DFT results

Crystal; Space group; Case; Method; Result; lab value
GaAl2As3 (gallium aluminum arsenide); Cmc21; (110) surface, 12.0 Å film; PBEsol; theoretical minimum direct energy gap 1.510 eV; -
intermetallic Ni2CuAl2; R3m; (11-20) surface, 8.0 Å film; HSE06; theoretical band gap 0.00 eV; -
antifluorite beryllium carbide; -; -; WC; volume per atom 6.8 Å3/atom; volume = 6.77 Å³/atom (diffraction)
SrCuO2; Cmcm; Al substituting for Cu, 1 in 8; r²SCAN; density of states within about 0.4 eV of the Fermi energy 0.221 states/eV per atom; -
Sc4PS4; I4/m; -; MACE-MPA-0 (machine-learned potential); E_form -1.79 eV/atom; -
super-Cmcm indium(III) antimonide; -; -; HSE06; volume per atom 28.1 Å3/atom; InSb (F-43m): volume = 33.98 Å³/atom (diffraction)
intermetallic Hf3Zr3Fe8In2; Cm; -; PET-OMat-S (machine-learned potential); bulk modulus B0 152 GPa; -
intermetallic TiCu3Ag5; Imm2; -; PET-OMat-S (machine-learned potential); "vt (polycrystal) 1.646 km/s; θD from the mean sound velocity 221.0 K"; -